In experiments on CuBr (F-43m), the volume is 23.09 Å³/atom (diffraction). At the r2SCAN level, γ-copper(I) bromide in F-43m shows a mean atomic volume of 22.6 Å^3/atom.

According to LDA, TaCs2F4 in Fmmm has a mean atomic volume of 18.2 Å^3/atom.